Calculated properties

orthorhombic Ni5Si2(110) slab [Cccm, No. 66], film 10.0 angstroms in thickness by HSE03 -> computed bandgap energy 0.00 eV
trigonal ScTeI [P3m1, No. 156], nanosheet, 2L by r²SCAN-L -> computed bandgap energy 0.88 eV
monoclinic MnCoNiSe3 [P21/m, No. 11] by rVV10 (remark: doubtful) -> computed bandgap energy 0.00 eV
tetragonal Pd6SnTe2(100) slab [I4mm, No. 107], film 6.0 angstroms in thickness by HSE12s -> computed bandgap energy 0.00 eV
CdZn4Se4Te [R3m], (11-20) surface, 8.2 Å film by GGA-PBEsol -> computed bandgap energy 1.62 eV
tetragonal NiAgAl2(110) slab [P4/mmm, No. 123], film 12.3 angstroms in thickness by r²SCAN -> computed bandgap energy 0.00 eV
orthorhombic BaMgAuGa2(100) slab [Imm2, No. 44], film 6.7 angstroms in thickness by HSE -> computed bandgap energy 0.00 eV
monoclinic LaInZnSe3 [P21/m, No. 11] by AM05+U -> computed bandgap energy 1.14 eV
SrInAlGe2 [P3m1] by HSE -> computed bandgap energy 0.00 eV
monoclinic In5Ga3Te2Se6 [Cm, No. 8] by HSE12s+SOC -> computed bandgap energy 1.24 eV
tetragonal TlGaSe2(100) slab [I4/mcm, No. 140], film 15.9 angstroms in thickness by HSE -> computed bandgap energy 1.28 eV [experiment: bulk TlGaSe2 (C2/c): band gap = 1.93 eV]
hexagonal Ti4AlSiC2 [P-6m2, No. 187] by GGA-PBEsol -> computed bandgap energy 0.00 eV
monoclinic Cu3Al2InSe6 [C2, No. 5] by HISS+SOC -> computed bandgap energy 1.62 eV
orthorhombic CaPdCd [Pnma, No. 62] by r²SCAN -> computed bandgap energy 0.00 eV
Cu2GeSSe2 [Cmc21], (100) surface, 17.3 Å film by HSEsol+SOC -> computed bandgap energy 1.28 eV
orthorhombic Fe5CoPd4 [Pmmm, No. 47] by r²SCAN+rVV10 -> computed bandgap energy 0.00 eV
PdCu [R-3m], (10-10) surface, 9.3 Å film by HISS -> computed bandgap energy 0.00 eV [experiment: bulk PdCu (Pm-3m): band gap = 0 eV (metallic, no gap)]
gurimite (Ba3V2O8) by DD-PBE0 -> computed bandgap energy 6.28 eV [experiment: band gap = 3.57 eV (powder, UV-vis diffuse reflectance)]
monoclinic Cu2CdGeSSe3(010) slab [Cm, No. 8], film 16.0 angstroms in thickness by BEEF-vdW -> computed bandgap energy 0.55 eV
TaAu5 [P4/mmm], (110) surface, 4.1 Å film by HSE -> computed bandgap energy 0.00 eV
BiAlO3, (100)-cut slab, ~8 Å thick, indexed on the ordered crystal's axes, outermost Bi replaced by La by HSE -> computed bandgap energy 3.91 eV
monoclinic Pb4SnSSe4(010) slab [C2/m, No. 12], film 4.3 angstroms in thickness by HISS -> computed bandgap energy 2.14 eV
tetragonal TiTaSb(100) slab [I4/mmm, No. 139], film 6.0 angstroms in thickness by r²SCAN -> computed bandgap energy 0.00 eV
NbNiAs [Pnma], (100) surface, 6.2 Å film by HISS -> computed bandgap energy 0.00 eV
tetragonal FePd2Zn(110) slab [P4/mmm, No. 123], film 3.9 angstroms in thickness by r²SCAN -> computed bandgap energy 0.00 eV
rhombohedral B2PSb(11-20) slab [R3m, No. 160], film 6.9 angstroms in thickness by HSE -> computed bandgap energy 1.00 eV
LuMn2Ge2 [I4/mmm], (100) surface, 5.8 Å film by PBEsol+DMFT -> computed bandgap energy 0.00 eV
monoclinic Ta2Te3 [P21/m, No. 11] by SCAN+rVV10 -> computed bandgap energy 0.00 eV
tetragonal AgCu4Al2(100) slab [I4/mmm, No. 139], film 7.5 angstroms in thickness by HISS -> computed bandgap energy 0.00 eV
tetragonal CaPd4P2(001) slab [P42/mnm, No. 136], film 9.2 angstroms in thickness by HSE -> computed bandgap energy 0.00 eV
hexagonal ScCo6Ge4Si2(10-11) slab [P6/mmm, No. 191], film 11.2 angstroms in thickness by HSE -> computed bandgap energy 0.00 eV
Ta2Rh2In, (001)-cut slab, ~8 Å thick, indexed on the ordered crystal's axes, outermost Ta replaced by Nb by HSE -> computed bandgap energy 0.00 eV